{"formula": "copper gallium selenide (CuGaSe2)", "sg": "P3m1, trigonal", "xc": "r2SCAN", "atomic volume [Å³ per atom]": 22.1, "experiment": "CuGaSe2 (I-42d): volume = 21.76 Å³/atom (293 K, diffraction)"}
{"formula": "potassium platinum telluride (K2PtTe2)", "sg": "Cmc21, orthorhombic", "xc": "PBEsol", "atomic volume [Å³ per atom]": 32.6}